First-principles data

Task: estimate the MACE-MPA-0+D3(BJ) (machine-learned potential) result for hexagonal YSeH (No. 187).
Answer: volume 16.4 Å³/atom

Q: What does r2SCAN give for Zr2CrMnFe2 (Cmcm) (remark: doubtful)?
A: The volume is 15.5 Å³/atom.

Task: estimate the EAM (force field) result for rhombohedral Co$_2$Pt$_2$Ni$_3$ (No. 166).
Answer: volume 12.0 Å³/atom

Q: What does PBEsol give for tetragonal InS (No. 139)?
A: The volume is 21.7 Å³/atom.
Measurements on InS (Pnnm) find a volume of 23.29 Å³/atom (diffraction).

Q: What does r2SCAN give for InSbTe2 (C2/m) (at 2 GPa)?
A: The volume is 35.2 Å³/atom.

Q: What does SevenNet-0 (machine-learned potential) give for orthorhombic ordered Sn$_{0.3}$Ge$_{0.4}$Si$_{0.3}$ (No. 44) (+0.75% biaxial strain in the (001) plane)?
A: The volume is 26.2 Å³/atom.

Q: What does MS2 give for tetragonal Zr$_4$MoCo (No. 97)?
A: The volume is 19.6 Å³/atom.

Q: What does r2SCAN give for tetragonal Nb$_3$Pd$_4$ (No. 139)?
A: The volume is 16.3 Å³/atom.